Computed values

Q: What does DFT (PBE) give for HfTa2NbSi4 (space group Pmm2)?
A: The density is 9.361 g/cm³, the mean distance to the nearest neighbour is 2.665 Å, the lattice constant a is 3.403 Å, the lattice constant b is 7.956 Å, the lattice constant c is 4.885 Å and the mean distance from the Nb site to its 12 nearest neighbours is 2.910 Å.

Task: estimate the DFT (PBE) result for MgZn2Se3 (space group P3m1).
Answer: density 4.400 g/cm³, mean distance to the nearest neighbour 2.505 Å, lattice constant a 4.107 Å, lattice constant c 20.26 Å and mean distance from the Se site to its 4 nearest neighbours 2.521 Å

Task: estimate the DFT (PBE) result for Ga2AlN3 (space group Cc).
Answer: density 5.069 g/cm³, mean distance to the nearest neighbour 1.924 Å, lattice constant a 5.510 Å, lattice constant b 9.543 Å, lattice constant c 5.510 Å and β of the conventional cell 109.5 °

Measurements on Si (Fd-3m) find a density of 2328 kg/m³ (300 K, n-type).
Task: estimate the DFT (PBE) result for Si (space group R-3m) (at 10 GPa).
Answer: density 3.110 g/cm³, mean distance to the nearest neighbour 2.465 Å and shortest distance from Si to another atom 2.465 Å

Q: What does DFT (PBEsol) give for Ni2AgSn (space group Fm-3m) (ε_biax = +3.6% in the (110) plane)?
A: The density is 9.758 g/cm³, the mean distance to the nearest neighbour is 2.602 Å, the shortest distance from Ag to its first shell of neighbours is 2.630 Å, the longest distance from Ag to its first shell of neighbours is 2.713 Å and the strain normal to the (110) plane is -3.286 %.

Task: estimate the DFT (PBEsol) result for SnAl7 (space group P4/mmm).
Answer: density 3.625 g/cm³, mean distance to the nearest neighbour 2.854 Å, lattice constant a 5.966 Å, lattice constant c 3.959 Å and mean distance from the Sn site to its 12 nearest neighbours 2.977 Å

Q: What does DFT (PBEsol) give for RbV2O5 (space group Pmmn)?
A: The density is 3.611 g/cm³, the mean distance to the nearest neighbour is 1.870 Å, the lattice constant a is 3.659 Å, the lattice constant b is 11.07 Å, the lattice constant c is 6.073 Å and the mean distance from the Rb site to its 8 nearest neighbours is 2.948 Å.

Task: estimate the r2SCAN+D3(BJ) result for ZnSnO3 (space group R3m).
Answer: density 6.580 g/cm³, mean distance to the nearest neighbour 2.028 Å, lattice constant a 3.384 Å, lattice constant c 17.72 Å and mean distance from the Sn site to its 6 nearest neighbours 2.138 Å

Q: What does DFT (PBEsol) give for MgZrO3 (space group I4/mcm)?
A: The density is 4.395 g/cm³, the mean distance to the nearest neighbour is 2.107 Å, the lattice constant a is 5.564 Å, the lattice constant c is 7.984 Å and the mean distance from the Mg site to its 8 nearest neighbours is 2.568 Å.

As measured, Cs2LiInCl6 (R-3m) has a = 7.318, c = 36.24 Å (diffraction).
Q: What does r2SCAN meta-GGA give for Cs2LiInCl6 (space group R-3m)?
A: The density is 3.536 g/cm³, the mean distance to the nearest neighbour is 2.762 Å, the lattice constant a is 7.336 Å, the lattice constant c is 36.29 Å and the mean distance from the In site to its 6 nearest neighbours is 2.529 Å.

As measured, MnCO3 (rhodochrosite, R-3c) has a density of 3.6 g/cm³ (mean specific gravity of gem material).
Q: What does DFT (PBE) give for rhodochrosite (MnCO3) (space group R-3c) (alternating spin-up and spin-down (10-10) planes)?
A: The density is 3.608 g/cm³ and the mean distance to the nearest neighbour is 1.480 Å.

Task: estimate the DFT (PBEsol) result for FeCo2Mn (space group Pmmm).
Answer: density 9.356 g/cm³, mean distance to the nearest neighbour 2.408 Å, lattice constant a 2.425 Å, lattice constant b 3.443 Å, lattice constant c 4.860 Å and mean distance from the Mn site to its 12 nearest neighbours 2.424 Å

Task: estimate the DFT (PBEsol) result for ZrTi2CoSi4 (space group Pmm2).
Answer: density 5.115 g/cm³, mean distance to the nearest neighbour 2.444 Å, lattice constant a 3.674 Å, lattice constant b 6.871 Å, lattice constant c 4.607 Å and mean distance from the Co site to its 6 nearest neighbours 2.349 Å

Task: estimate the DFT (PBEsol) result for GeZr2SnO8 (space group Amm2).
Answer: density 6.299 g/cm³, mean distance to the nearest neighbour 1.970 Å, lattice constant a 3.576 Å, lattice constant b 6.887 Å, lattice constant c 10.74 Å and mean distance from the Ge site to its 4 nearest neighbours 1.903 Å

Task: estimate the DFT (PBEsol) result for HfTi2O6 (space group I4/mmm).
Answer: density 7.099 g/cm³, mean distance to the nearest neighbour 2.099 Å, lattice constant a 3.443 Å, lattice constant c 14.61 Å and mean distance from the Ti site to its 8 nearest neighbours 2.094 Å

Q: What does rev-vdW-DF2 give for FeNbS4 (space group Pm)?
A: The density is 4.442 g/cm³, the mean distance to the nearest neighbour is 2.327 Å, the lattice constant a is 5.552 Å, the lattice constant b is 3.280 Å, the lattice constant c is 11.37 Å and the β of the conventional cell is 90.35 °.